Formula; Symmetry; Case; Theory; Formation energy per atom [eV per atom]; experimental value
As₆Co₂Fe₄Li₅; P2; -; DFT (r2SCAN); -0.4; -
FeHfNiO₅; Pna2₁; -; r2SCAN+U; -2.2; -
Mo₂O₅Sr₂; Cmmm; -; DFT (r2SCAN); -2.4; -
Al₂Ge₂MgMn₃; P-4m2; -; DFT (r2SCAN); -0.1; -
CuGa₃Rh₂S₈; C2/m; non-spin-polarized; r2SCAN+rVV10; -0.7; -
Co₂O₅Sn; C2/c; non-spin-polarized; r2SCAN+U+rVV10; -1.4; -
BrCl₂Cr; Cmcm; -; DFT (r2SCAN); -1.4; -
Ti9N; C2/m; -; DFT (r2SCAN); -0.4; -
In3N; R-3c; -; DFT (r2SCAN); 0.3; -
Al₂MgO₆Ti; P6₃mc; -; DFT (r2SCAN); -3.3; -
O₅PtY₂; Pnma; -; DFT (r2SCAN); -2.5; -
Cl₆Cu₂Ni; C2/m; -; r2SCAN+U; -0.8; -
Y2FeS5; P21/c; -; r2SCAN+rVV10; -1.7; -
Hf4NiB; P21/m; -; DFT (r2SCAN); -0.3; -
In₃NiO₆; P-1; -; r2SCAN+U; -1.7; -
BiSc3O6; P21/m; -; r2SCAN+rVV10; -3.2; -
Fe₃Si₅; I4/mcm; non-spin-polarized; DFT (r2SCAN); 0.2; -
O₅Y₂Zn₂; Pbcn; -; DFT (r2SCAN); -2.8; -
Cu₄F₁₂Rb₃; Im-3m; -; DFT (PBEsol); -1.9; -
IMg₂Sb; I-42d; -; r2SCAN+rVV10; -0.6; -
Ag₃NbNiO₅; P2/c; -; r2SCAN+U; -1.4; -
FeO; P42/mmc; -; r2SCAN+U; -1.4; FeO (wüstite, Fm-3m): formation enthalpy -272 kJ/mol (298.15 K, actual composition about Fe0.95O)
ScP; P63/mmc; -; r2SCAN+rVV10; -1.6; ScP (Fm-3m): formation enthalpy -343 kJ/mol, or -1.78 eV/atom (298 K, Knudsen effusion at 1767-2209 K)
AlPS4; P-42c; -; r2SCAN+rVV10; -0.7; -
N₁₁PbTi₁₁; P4/nmm; -; DFT (r2SCAN); -1.8; -
AlCoNiTa; F-43m; -; DFT (r2SCAN); -0.4; -
Ag₂F₆Li; Pc; -; DFT (r2SCAN); -1.6; -
SiTe₃; R3; -; r2SCAN+rVV10; 0.0; -
NZr₇; P2₁/m; non-spin-polarized; DFT (r2SCAN); -0.5; -
Rh5AuC4; P21/c; -; DFT (r2SCAN); 0.1; -
CdInSbTe; R3m; -; r2SCAN+rVV10; -0.2; -
AlMn₆Si₂V₃; Immm; -; DFT (r2SCAN); -0.4; -